* Al4P2AsSb [P3m1]: PBEsol+D3(BJ) computed E_g (direct) 0.427 eV
* dimolybdenum carbide (Mo2C) [R-3m, #166], (11-20)-oriented surface, 7.4 Å thick layer: HSE mean density of states in a window of roughly ±0.2 eV centred on E_F 0.535 states/eV per atom
* Ag3CuAl2 [P4mm, #99]: GGA-PBEsol mean density of states in a window of roughly ±0.2 eV centred on E_F 0.243 states/eV per atom
* Y3ScC2Se2 [P3m1]: r²SCAN (remark: doubtful: the gap is so narrow that the bands may be crossed or inverted) computed E_g 0.12 eV
* V3Cr5 [Cmmm]: optB88-vdW mean density of states in a window of roughly ±0.4 eV centred on E_F 0.763 states/eV per atom
* rock-salt ZrN [Fm-3m], Se substituting for N, 1 in 27: r²SCAN+D3(BJ)-ATM substitution energy E_sub 4.38 eV
* Cu2ZnGa2Se3S2 [Cm, #8]: r²SCAN CBM effective mass 0.12 m_0
* VPd, (001) film, about 12 Å thick, with Ag for the outermost Pd: HSE (remark: doubtful) mean density of states in a window of roughly ±0.2 eV centred on E_F 0.541 states/eV per atom
* La2Ni3Ga2 [P21/m], In substituting for Ga, 1 in 8: MACE-MPA-0 (machine-learned potential) substitution energy E_sub 0.62 eV
* MnFe3Co2 [Cmmm, #65]: HSE mean density of states in a window of roughly ±0.2 eV centred on E_F 0.214 states/eV per atom, spin polarization near the Fermi level -11.86 %, max. atomic spin moment m_s 3.576 Bohr magnetons
* Hf5Se9Te [P3m1], Sb substituting for Se (site 1 of 9), 1 in 27: rVV10 mean density of states in a window of roughly ±0.4 eV centred on E_F 0.234 states/eV per atom
* Cu2GaAlO4 [Pmma]: HSE computed maximum gap around the Fermi energy 2.996 eV, computed highest occupied to lowest unoccupied eigenvalue gap 2.996 eV; vs expt.: CuAl0.5Ga0.5O2 (alloy, R-3m): band gap = 2.84 eV (optical absorption)